Pd3Ni2Co4 (space group C2/m); DFT-r2SCAN; mean atomic volume: 12 Å^3/atom
Au2Pd5Y (space group Pbam); DFT-r2SCAN; mean atomic volume: 17 Å^3/atom
RbTl4Br2Cl3 (space group Immm); r2SCAN+rVV10; mean atomic volume: 34 Å^3/atom
MnYTe3 (space group P2_1/m); r2SCAN+rVV10; mean atomic volume: 28 Å^3/atom
SnGa2Zn3 (space group C2/m); DFT-r2SCAN; mean atomic volume: 18 Å^3/atom
GaSb4Te7 (space group P-3m1); r2SCAN+rVV10; mean atomic volume: 31 Å^3/atom
GaCuLaSrO5 (space group Cm); r2SCAN+U; mean atomic volume: 14 Å^3/atom
WMg2CuO6 (space group P1); DFT-r2SCAN; mean atomic volume: 11 Å^3/atom
BaCo3C4O12 (space group R3); r2SCAN+U; mean atomic volume: 11 Å^3/atom
Ca5Ge2P6 (space group Pbam); DFT-r2SCAN; mean atomic volume: 22 Å^3/atom
PaPb3Na2Se6 (space group C2/m); r2SCAN+rVV10; mean atomic volume: 28 Å^3/atom
Ce2CuMnS5 (space group Cmc21); DFT-r2SCAN; mean atomic volume: 20 Å^3/atom
AuTl3K4O8 (space group C2/m); DFT-r2SCAN; mean atomic volume: 16 Å^3/atom
Sn2PtCs (space group Cmcm); DFT-r2SCAN; mean atomic volume: 31 Å^3/atom
FeRb4S4 (space group P4_2/nmc); r2SCAN+rVV10; mean atomic volume: 31 Å^3/atom
Mn9Zn3O16 (space group P-4m2); r2SCAN+U; mean atomic volume: 11 Å^3/atom
ZnBa2Si2S7 (space group C2/c); r2SCAN+rVV10; mean atomic volume: 25 Å^3/atom
PaBa2KSe5 (space group Immm); r2SCAN+rVV10; mean atomic volume: 36 Å^3/atom
ScCu4S4 (space group I-42m); DFT-r2SCAN; mean atomic volume: 18 Å^3/atom
YPd3Sb2 (space group C2/m); DFT-r2SCAN; mean atomic volume: 20 Å^3/atom
AuNiY (space group C2/m); DFT-r2SCAN; mean atomic volume: 19 Å^3/atom
AlRe3Y2 (space group P6_3/mmc); DFT-r2SCAN; mean atomic volume: 19 Å^3/atom
Na3GdMn3O15As3 (space group P6_3/m); r2SCAN+U; mean atomic volume: 13 Å^3/atom [measured: volume = 12.68 Å³/atom (293 K, diffraction)]
MnNa2Sb2S6 (space group C2/m); DFT-r2SCAN; mean atomic volume: 23 Å^3/atom